First-principles data

formula; symmetry; case; functional; remark; V/N [Å³/atom]; lab value
cubic CsPbCl3; Pm-3m; -2% biaxial strain in the (001) plane; MACE-MPA-0 (machine-learned potential); -; 37; unstrained CsPbCl3 (Pm-3m): volume 35.22 Å³/atom (diffraction)
RhIr₃La₂Ge₄; #115; at 5 GPa; SevenNet-l3i5 (machine-learned potential); -; 18; -
body-centered cubic Ag₃PO₄; -; +0.75% biaxial strain in the (001) plane; MACE-MPA-0+D3(BJ) (machine-learned potential); -; 14; unstrained Ag3PO4 (P-43n): volume 13.68 Å³/atom (diffraction)
SrAu2In2; P4/nmm; -; WC; -; 25; SrAu2In2 (Pnma): volume 24.10 Å³/atom (273 K, diffraction)
HfZr₃O₈; #25; -; MACE-MPA-0 (machine-learned potential); -; 12; -
Mo₂La₂C₃; #12; +3% biaxial strain in the (100) plane; r²SCAN; -; 17; -
La₄Ge₂SSe; #74; Imma order with 46% unlike pairs; r²SCAN; -; 29; -
TiCa₂Se₄; #65; -; SevenNet-l3i5 (machine-learned potential); -; 28; -
ScO₂; #141; -; MACE-MPA-0 (machine-learned potential); -; 14; -
LaCuO3; R-3c; -; MACE-MPA-0 (machine-learned potential); -; 12; volume 11.54 Å³/atom (diffraction)
Ga₄In₃BN₈; #156; -; PET-OMAD-S (machine-learned potential); -; 12; -
PdCs₂F₃I; #38; -; GGA-PBEsol; -; 26; -
C4H12Cl2CoN20; P4nc; -; r2SCAN+rVV10; -; 10; volume 10.23 Å³/atom (153 K, diffraction)
SiO₂; #182; -; optB86b-vdW; -; 16; SiO2 (P3121): volume 12.58 Å³/atom (diffraction)
rhombohedral LaAlO3; R-3c; -; HSE; -; 11; volume 11.05 Å³/atom (diffraction)
NiRu₉; #187; -2.4% biaxial strain in the (0001) plane; r²SCAN; -; 13; -
NbP2; C2/m; +3% biaxial strain in the (001) plane; N12; -; 16; -
cubic RuCaO₃; #221; -; optB88-vdW; doubtful; 12; RuCaO3 (Pnma): volume 11.29 Å³/atom (diffraction)
Pt₂Nb₃Hf₃; #25; -; HSE; -; 18; -
Mn2Fe2PtNi3; I4mm; -; PET-OMat-S (machine-learned potential); -; 12; -
AlAgY; #187; -; GGA-PBEsol; -; 21; -
NiPtBa₂S₆; #225; at 1 GPa; r²SCAN; -; 21; -
AlPtTa₆; #200; -; r²SCAN; -; 17; -
Fe₅Si; #65; -; GGA-PBEsol; -; 11; -
ZrHf₃C₂; #6; +2% uniaxial strain along [010]; GGA-PBEsol; -; 16; -
La3Co2Zn2; C2/m; -; PET-OMat-S (machine-learned potential); -; 23; -
In₂MgO₄; #64; -; GGA-PBEsol; -; 12; -
Sc₂S₃; #70; -1.6% uniaxial strain along [001]; SevenNet-l3i5 (machine-learned potential); -; 21; -
ScCuS₂; #115; -; r²SCAN; -; 21; ScCuS2 (P3m1): volume 18.40 Å³/atom (diffraction)
TiMo4; I4/m; -; GGA-PBEsol; -; 15; -
Pb₅S₂SeTe₂; #107; -; TM; -; 30; -
L12 SnPt₃; #221; -; SCAN; -; 16; volume 16.00 Å³/atom (diffraction)